First-principles data

With GFN1-xTB (tight binding), we obtain for Ga₄AlP₂As₃ in R3m (biaxial ε∥ = -1%, (0001) plane) an energy relative to the unstrained cell of 1.957 meV/atom and a mean in-plane stress, positive in tension of -1.399 GPa.
Calculations on KAu3S2 in C2/m with GGA-PBE yield a volume of 28.1 Å³ per atom.
Calculations on HfSSe in P2/m (biaxial ε∥ = +1.5%, (100) plane) with PBE+D3(BJ) (remark: without LO-TO splitting) yield a highest zone-center phonon frequency of 304 cm⁻¹.
With PET-OMAD-S+D3(BJ) (machine-learned potential), we obtain for ordered GaP₀.₆As₀.₄ in Imm2 a volume of 20.5 Å³ per atom.
With GGA-PBEsol, we obtain for fluorite-type Al₂Cu (biaxial ε∥ = -2%, (001) plane) (remark: without LO-TO splitting) a highest zone-center phonon frequency of 317 cm⁻¹.
Calculations on AgAl in Fd-3m with LDA yield a density of states within about 0.2 eV of the Fermi level of 0.443 states/eV per atom and a mean Fermi velocity of 8.975 10⁵ m/s.
With r²SCAN, we obtain for tetragonal tungstia in P4/ncc (biaxial ε∥ = +1.2%, (001) plane) a volume of 13.8 Å³ per atom. When unstrained WO3 (P4/ncc) is measured, the volume is 13.74 Å³/atom (diffraction).
Calculations on monoclinic hafnium(IV) oxide (biaxial ε∥ = -1%, (100) plane) with PBE0 yield a calculated smallest direct gap of 6.346 eV. When unstrained HfO2 (monoclinic, P21/c) is measured, the smallest direct gap is 5.61 eV (powder, 300 K, diffuse reflectance).